Computed values

## Sn3GeO8 [#47]
PBEsol results
remark: without LO-TO splitting
highest zone-center phonon frequency: 792 cm-1

## InSi2HS [#156]
rev-vdW-DF2 results
remark: without LO-TO splitting
highest zone-center phonon frequency: 2098 cm-1

## Rb2TeS2 [#36], +3% biaxial strain in the (001) plane
PBEsol results
remark: without LO-TO splitting
highest zone-center phonon frequency: 314 cm-1

## In5P3Sb2 [I-4m2]
PET-OMat-S (machine-learned potential) results
remark: without LO-TO splitting
highest zone-center phonon frequency: 287 cm-1

## chalcopyrite AuInTe2
rev-vdW-DF2 results
remark: without LO-TO splitting
highest zone-center phonon frequency: 159 cm-1

## LiScSn2O6 [R3], -1.2% uniaxial strain along [0001]
PET-OMat-S (machine-learned potential) results
remark: without LO-TO splitting
highest zone-center phonon frequency: 651 cm-1

## LaYO3 [P-3m1], +1% uniaxial strain along [0001]
PBEsol results
remark: without LO-TO splitting
highest zone-center phonon frequency: 538 cm-1

## Ti4PtS5Se5 [#156]
rVV10 results
remark: without LO-TO splitting
highest zone-center phonon frequency: 335 cm-1

## Ga2AlB2As5 [#8]
MACE-MPA-0 (machine-learned potential) results
remark: without LO-TO splitting
highest zone-center phonon frequency: 434 cm-1

## In4BiSb3 [#215]
vdW-DF2 results
remark: without LO-TO splitting
highest zone-center phonon frequency: 139 cm-1

## CuAl2-type In2Cu [#140]
PBEsol results
remark: without LO-TO splitting
highest zone-center phonon frequency: 172 cm-1

## CaLaRhNi [#38]
PET-OMat-S (machine-learned potential) results
remark: without LO-TO splitting
highest zone-center phonon frequency: 194 cm-1

## L12 Fe3Ga [#221]
MACE-MPA-0 (machine-learned potential) results
remark: without LO-TO splitting
highest zone-center phonon frequency: 224 cm-1

## HfW2TiSi4 [#6]
MACE-MPA-0 (machine-learned potential) results
remark: doubtful: it relaxed to a cell whose proportions differ from the given one's by over 8%; without LO-TO splitting
highest zone-center phonon frequency: 398 cm-1

## TiO [P-62m]
HSE06 results
remark: without LO-TO splitting
highest zone-center phonon frequency: 605 cm-1

## SO2 [Aea2], at 3 GPa
rev-vdW-DF2 results
remark: without LO-TO splitting
highest zone-center phonon frequency: 1222 cm-1
measured: SO2 (Aea2) at ambient pressure: highest zone-centre phonon = 1322 cm⁻¹ (infrared absorption)

## FeZn2Cu [#123]
PET-OMat-S (machine-learned potential) results
remark: without LO-TO splitting
highest zone-center phonon frequency: 243 cm-1

## CaC2-type YC2
PBEsol results
remark: without LO-TO splitting
highest zone-center phonon frequency: 1647 cm-1

## Mo6PtGa [#200]
PBEsol results
remark: without LO-TO splitting
highest zone-center phonon frequency: 276 cm-1

## Cu6BSn2 [#225]
PET-OMat-S (machine-learned potential) results
remark: without LO-TO splitting
highest zone-center phonon frequency: 492 cm-1

## Rh2FeAl [#123]
r2SCAN results
remark: without LO-TO splitting
highest zone-center phonon frequency: 315 cm-1

## FeAuNi [#107]
PBEsol results
remark: without LO-TO splitting
highest zone-center phonon frequency: 254 cm-1

## Cs2GeCl5I [#107]
r2SCAN results
remark: without LO-TO splitting
highest zone-center phonon frequency: 298 cm-1

## chalcopyrite-type CuPN2, -2.4% biaxial strain in the (110) plane, other dimensions held
PBEsol results
remark: without LO-TO splitting
highest zone-center phonon frequency: 1028 cm-1

## WMo2 [#2]
EAM (force field) results
remark: without LO-TO splitting
highest zone-center phonon frequency: 278 cm-1

## TiAg2 [#191]
MACE-MPA-0 (machine-learned potential) results
remark: without LO-TO splitting
highest zone-center phonon frequency: 183 cm-1

## FeAuF6 [#148]
PBEsol results
remark: without LO-TO splitting
highest zone-center phonon frequency: 503 cm-1

## ZrAgAu [I4mm], on the lattice of TiAgAu
HSE06 results
remark: without LO-TO splitting
highest zone-center phonon frequency: 225 cm-1

## MgCu2SiS3Se [#8]
r2SCAN results
remark: without LO-TO splitting
highest zone-center phonon frequency: 493 cm-1

## Sb2Se5 [#15]
r2SCAN results
remark: without LO-TO splitting
highest zone-center phonon frequency: 262 cm-1

## ZrTiSe2Te2 [P3m1]
optB88-vdW results
remark: without LO-TO splitting
highest zone-center phonon frequency: 270 cm-1

## Sr3InPO3 [#194]
PBEsol results
remark: without LO-TO splitting
highest zone-center phonon frequency: 739 cm-1